First-principles data

## rhombohedral Mg₄(CN₂)N₂ (R-3m)
r2SCAN results
volume: 11.3 Å³ per atom

## monoclinic Cu₃O₄ (C2/m)
r²SCAN+rVV10 results
volume: 10.2 Å³ per atom

## Tl2Cu2PdO4 (I4/mmm)
r²SCAN+rVV10 results
volume: 16.9 Å³ per atom

## monoclinic Ba₂CaCl₆ (P2₁/c)
r²SCAN+rVV10 results
volume: 29.1 Å³ per atom

## tetragonal LiNiO₂ (I4₁/amd)
r²SCAN+U results
volume: 8.3 Å³ per atom

## monoclinic Eu₂SiSe₄ (P2₁)
r²SCAN+rVV10 results
volume: 26.6 Å³ per atom

## rhombohedral Cs₄CdSb₂Cl₁₂ (R-3m)
r²SCAN+rVV10 results
volume: 31.4 Å³ per atom

## orthorhombic Ca₂In (Pnma)
PBE results
volume: 32.4 Å³ per atom
experiment: volume = 32.53 Å³/atom (diffraction)

## cubic Sc₂RuZn₅ (Pn-3m)
r2SCAN results
volume: 15.4 Å³ per atom

## YBiO2Br2 (P4/nmm)
r²SCAN+rVV10 results
volume: 20.5 Å³ per atom

## hexagonal YPtAs (P6₃/mmc)
PBE results
volume: 20.4 Å³ per atom

## cubic Mg₅Sb₂Te₂ (F-43m)
r2SCAN results
volume: 31.8 Å³ per atom

## CsInSnS4 (P-1)
PBE results
volume: 30.4 Å³ per atom

## monoclinic ReTcO₄ (P2/c)
r2SCAN results
volume: 10.3 Å³ per atom

## orthorhombic CrPO₄ (Imma)
r²SCAN+U+rVV10 results
volume: 11.8 Å³ per atom
experiment: volume = 11.74 Å³/atom (diffraction)

## beta-CsPbI₃
r²SCAN+rVV10 results
volume: 47.7 Å³ per atom
experiment: CsPbI3 (Pnma): volume = 44.51 Å³/atom (295 K, diffraction)

## rhombohedral Zr₂RuPtSb₂ (R3m)
r2SCAN results
volume: 21.3 Å³ per atom

## orthorhombic RbScCl₃ (Pnma)
r2SCAN results
volume: 27.1 Å³ per atom

## cubic K₂PtBr₆
r2SCAN results
volume: 31.1 Å³ per atom
experiment: volume = 30.80 Å³/atom (diffraction)

## monoclinic Ni₂MnGeO₆ (C2/m)
r²SCAN+rVV10 results
volume: 9.9 Å³ per atom

## tetragonal Li₂US₂ (I4/mmm)
PBE results
volume: 16.3 Å³ per atom

## CsCr5S8 (C2/m)
r2SCAN results
volume: 19.3 Å³ per atom
experiment: volume = 18.73 Å³/atom (diffraction)

## monoclinic Cs₂Pa(O₂)F₅ (C2/c)
r²SCAN+rVV10 results
volume: 18.4 Å³ per atom

## monoclinic Eu(OH)₂Br (P2₁/m)
r²SCAN+rVV10 results
volume: 12.9 Å³ per atom

## Mn3Ge (I4mm)
r2SCAN results
volume: 13.8 Å³ per atom

## orthorhombic Li₄MnO₃ (Imm2)
r2SCAN results
volume: 9.6 Å³ per atom

## tetragonal CeNi₉Si₄ (I4/mcm)
r2SCAN results
volume: 12.2 Å³ per atom
experiment: volume = 12.59 Å³/atom (diffraction)

## tetragonal Ti₅MnSb₂ (I4/mcm)
r2SCAN results
volume: 17.7 Å³ per atom

## cubic Nd₂PtIn (Fm-3m)
r2SCAN results
volume: 26.1 Å³ per atom

## tetragonal CsCdAs (P4/nmm)
HSEsol results
volume: 30.7 Å³ per atom

## monoclinic Li₂V₄O₁₁ (C2/m)
r²SCAN+rVV10 results
volume: 11.0 Å³ per atom

## hexagonal La₃HfSb₅ (P6₃/mcm)
r2SCAN results
volume: 28.8 Å³ per atom